DFT results

[r²SCANh] tetragonal lithium metaborate (LiBO2) (I-42d): atomic volume = 7.1 Å³/atom; vs experiment: LiBO2 (P21/c): volume 9.26 Å³/atom (diffraction)
[r²SCAN+rVV10] monoclinic RbYAs4O12 (C2/c): atomic volume = 14.1 Å³/atom
[r²SCAN] Y3Cu2Ga (Cmcm): atomic volume = 22.3 Å³/atom
[r²SCAN] γ-trititanium pentoxide: atomic volume = 10.7 Å³/atom; vs experiment: volume 10.68 Å³/atom (300 K, diffraction)
[GGA-PBEsol] Nd2BiO2 (I4/mmm): atomic volume = 21.8 Å³/atom
[r²SCAN] spinel zinc gallate (Fd-3m): atomic volume = 10.4 Å³/atom
[r²SCAN] YPd2In (P63/mmc): atomic volume = 20.2 Å³/atom
[r²SCAN] orthorhombic yttrium iridium germanide Y4Ir3Ge (Pmm2): atomic volume = 21.9 Å³/atom
[r²SCAN] orthorhombic hafnium nickel phosphide HfNiP (Pnma): atomic volume = 13.7 Å³/atom
[HSE] orthorhombic bismuth niobate: atomic volume = 14.0 Å³/atom; vs experiment: volume 13.83 Å³/atom (diffraction)
[r²SCAN] Mn6Co5Ge (Cmmm): atomic volume = 12.1 Å³/atom
[HSEsol] tetragonal gallium aluminum antimonide GaAlSb2 (I-42d): atomic volume = 28.4 Å³/atom
[r²SCAN] orthorhombic Ba-Au-In compound Ba2AuIn5 (Cmcm): atomic volume = 30.1 Å³/atom
[r²SCAN] tetragonal VTeI (I-4m2): atomic volume = 29.9 Å³/atom
[r²SCAN] Y2W2O7 (R3m): atomic volume = 12.2 Å³/atom
[r²SCAN] orthorhombic hafnium disulphide (HfS2) (Pnma): atomic volume = 17.9 Å³/atom
[r²SCAN] Pd8GaGe2 (C2/m): atomic volume = 15.1 Å³/atom
[r²SCAN] rhombohedral BaHf(BO3)2 (R-3c): atomic volume = 13.0 Å³/atom; vs experiment: BaHf(BO3)2 (R3c): volume 13.00 Å³/atom (295 K, diffraction)
[GGA-PBEsol] hexagonal La-Pt-Sn compound LaPtSn (P-62m): atomic volume = 23.1 Å³/atom; vs experiment: LaPtSn (Pnma): volume 23.63 Å³/atom (diffraction)
[r²SCAN+rVV10] tetragonal sodium silver iodide Na5AgI4 (I4/mmm): atomic volume = 32.0 Å³/atom
[r²SCAN] rhombohedral erbium nickel sulfide Er2NiS (R-3m): atomic volume = 20.7 Å³/atom
[r²SCAN+rVV10] rhombohedral GaC3NH12 (R3m): atomic volume = 9.2 Å³/atom; vs experiment: volume 9.78 Å³/atom (150 K, diffraction)
[r²SCAN] HfNbInC (P-3m1): atomic volume = 16.7 Å³/atom
[HSE] orthorhombic silver(I) sulfide (Ag2S) (Cmcm): atomic volume = 22.4 Å³/atom; vs experiment: Ag2S (P21/c): volume 18.95 Å³/atom (diffraction)
[r²SCAN] YIrGe (Pnma): atomic volume = 18.7 Å³/atom
[r²SCAN] rhombohedral copper platinum sulfide Cu3Pt3S8 (R-3m): atomic volume = 18.1 Å³/atom
[r²SCAN+rVV10] rhombohedral silver arsenide AgAs3 (R-3m): atomic volume = 19.4 Å³/atom
[r²SCANh] monoclinic lanthanum tantalate (P2_1/c): atomic volume = 13.6 Å³/atom; vs experiment: volume 13.59 Å³/atom (diffraction)
[r²SCAN] hexagonal lutetium platinum aluminum germanide Lu3PtAl3Ge2 (P-62m): atomic volume = 18.7 Å³/atom
[r²SCAN] orthorhombic hafnium titanium nitride HfTi2N2 (Immm): atomic volume = 12.3 Å³/atom
[r²SCAN] tetragonal Fe-Co compound FeCo2 (I4/mmm): atomic volume = 11.2 Å³/atom
[r²SCAN] tetragonal Ca-Y-Pd compound Ca3YPd4 (P4/mmm): atomic volume = 21.6 Å³/atom